DFT results

When the lanthanum iron fluoride LaFeF<sub>6</sub> (space group Fm-3m, no. 225) (+1.6% biaxial strain in (110), no Poisson relaxation) is calculated with PET-OMat-S (machine-learned potential) (remark: without LO-TO splitting), the maximum zone-center phonon frequency (no LO-TO splitting) is 561 cm-1.
When the iron sulfide FeS (space group P6<sub>3</sub>/mmc, no. 194) is calculated with PBEsol, the density is 6.244 g/cm3, the average nearest-neighbor distance is 2.272 Å, the unit cell dimension a is 3.283 Å, the cell parameter along the c axis is 5.008 Å and the Fe-site bond length averaged over the 6 nearest neighbours is 2.272 Å. Experimentally, FeS (P-62c) has a density of 4.84 g/cm³ (given as specific gravity).
We ran SevenNet-0 (machine-learned potential) on Hf<sub>2</sub>OSe (space group P6<sub>3</sub>/mmc, no. 194) (remark: doubtful: it relaxed to a cell whose proportions differ from the given one's by over 8%; without LO-TO splitting) and found that its maximum zone-center phonon frequency (no LO-TO splitting) is 386 cm-1.
When NaCaAlH6 (space group F-43m) (on the lattice of NaSrAlH6) is calculated with r2SCAN, the static k value is 43.6.
We ran r²SCAN+D3(BJ)-ATM on the titanium tin oxide TiSn<sub>3</sub>O<sub>8</sub> (space group C222, no. 21) and found that its mean atomic volume is 13.0 Å³/atom.
We ran HSE06 on intermetallic Mg<sub>2</sub>ScCu (space group F-43m, no. 216) (remark: without LO-TO splitting) and found that its maximum zone-center phonon frequency (no LO-TO splitting) is 290 cm-1.
We ran vdW-DF3-opt1 on K<sub>3</sub>Rb<sub>3</sub>TeS<sub>2</sub>Se<sub>3</sub> (space group R3, no. 146) and found that its formation energy is -0.98 eV/atom.
We ran HSE06 on ordered Ba<sub>0.5</sub>Sr<sub>0.5</sub>Pb<sub>2</sub>Te<sub>3</sub> (space group C2/m, no. 12) and found that its mean atomic volume is 36.7 Å³/atom.
When Al<sub>4</sub>NP<sub>2</sub>Bi (space group P-4m2, no. 115) is calculated with PET-MAD-S 1.6 (machine-learned potential), the mean atomic volume is 19.7 Å³/atom.
When Pb<sub>5</sub>C<sub>3</sub>Ge<sub>2</sub> (space group I-4m2, no. 119) is calculated with PBEsol (remark: without LO-TO splitting), the maximum zone-center phonon frequency (no LO-TO splitting) is 464 cm-1.
When ordered Cd<sub>0.5</sub>Zn<sub>0.5</sub>S<sub>0.5</sub>Se<sub>0.5</sub> (space group P6<sub>3</sub>mc, no. 186) (same cell size and shape as MgZnSSe) is calculated with HSE06, the calculated minimum direct energy gap is 2.472 eV. As measured, Cd0.5Zn0.5S0.5Se0.5 (wurtzite, P63mc) has a band gap of 2.43 eV (film, 300 K, optical transmission).
We ran PBEsol on intermetallic ScPdZnSn (space group F-43m, no. 216) (remark: without LO-TO splitting) and found that its maximum zone-center phonon frequency (no LO-TO splitting) is 206 cm-1.
When Na2Li2TiO4 (space group C2/m) is calculated with HSE06, the calculated energy gap is 4.15 eV.
We ran WC on AgSrPO<sub>4</sub> (space group Cmcm, no. 63) and found that its directionally averaged hole effective mass (harmonic mean) is 1.427 m₀.
We ran mBEEF on CsCl-type PdMn (-2% equibiaxial strain in (110)) (remark: not the ground state) and found that its net magnetization is 2.31 μB/atom.
We ran r2SCAN on intermetallic HfAg<sub>2</sub>Zn (space group Fm-3m, no. 225) and found that its formation energy is -0.01 eV/atom.
We ran r2SCAN on NaAgF6 (space group R-3) (+2% uniaxial strain along [1-100]) and found that its strain-induced change in total energy is 0.219 meV per atom and its stress along the uniaxial loading direction (positive for tension) is 0.253 GPa.
When intermetallic TiCuRhGa (space group F-43m, no. 216) is calculated with HSE06, the N(E) within ~0.2 eV of E<sub>F</sub> is 0.603 states/eV per atom and the average v<sub>F</sub> is 3.905 10⁵ m/s.
When In2Al3Sb4As (space group R3m) is calculated with HSE06, the mean atomic volume is 30.2 Å³/atom.
When BrCl (space group Cmcm) (+1% biaxial strain in the (100) plane, other dimensions held) is calculated with HSE06+D3, the lowest zone-centre optic mode frequency (negative when imaginary) is -133.3 cm-1.
We ran r2SCAN on intermetallic ZrAuZn<sub>4</sub> (space group P6/mmm, no. 191) (+0.8% equibiaxial strain in (11-20)) and found that its N(E) within ~0.2 eV of E<sub>F</sub> is 0.387 states/eV per atom, its strain-induced change in total energy is 1.422 meV per atom and its ⟨σ<sub>∥</sub>⟩ (tension positive) is 1.680 GPa.
When Al7As3Sb4 (space group R3m) is calculated with r2SCAN, the directionally averaged hole effective mass (harmonic mean) is 0.285 m₀.
We ran LDA on intermetallic AgZr<sub>3</sub> (space group I4/mmm, no. 139) and found that its mean atomic volume is 19.9 Å³/atom. As measured, AgZr3 (P4/mmm) has a volume of 20.78 Å³/atom (diffraction).
We ran PBEsol on Sc2InAl2N5 (space group R-3m) and found that its n<sub>∞</sub> (orientational average) is 2.931.
When the niobium palladium silicide NbPdSi (space group I4mm, no. 107) is calculated with SevenNet-l3i5 (machine-learned potential), the lowest zone-centre optic mode frequency (negative when imaginary) is 116.4 cm-1.
When the gold cadmium iodide Au<sub>2</sub>CdI<sub>4</sub> (space group I-42m, no. 121) (same cell size and shape as Ag<sub>2</sub>CdI<sub>4</sub>) is calculated with LDA+SOC, the lowest zone-centre optic mode frequency (negative when imaginary) is 24.99 cm-1.
We ran AM05 on the silver zirconium indium carbide AgZr<sub>4</sub>InC<sub>2</sub> (space group P-6m2, no. 187) and found that its mean atomic volume is 17.4 Å³/atom.
When intermetallic VMn<sub>2</sub>Ga (space group P4/mmm, no. 123) is calculated with PET-OMat-S (machine-learned potential), the maximum phonon frequency at Γ (simulation cell) is 315.1 cm-1.
We ran r2SCAN on the titanium selenide TiSe<sub>2</sub> (space group Pbca, no. 61) and found that its lowest zone-centre optic mode frequency (negative when imaginary) is 57.56 cm-1.
We ran r2SCAN on intermetallic GdIr<sub>2</sub>Ga<sub>2</sub> (space group I4/mmm, no. 139) and found that its net magnetization is 1.45 μB/atom.
We ran rVV10 on the nickel selenide NiSe (space group R-3m, no. 166) and found that its calculated energy gap is 0.00 eV.
When the magnesium cadmium tin telluride MgCd<sub>2</sub>Sn<sub>2</sub>Te<sub>5</sub> (space group I-4m2, no. 119) is calculated with r2SCAN, the lowest zone-centre optic mode frequency (negative when imaginary) is -35.75 cm-1.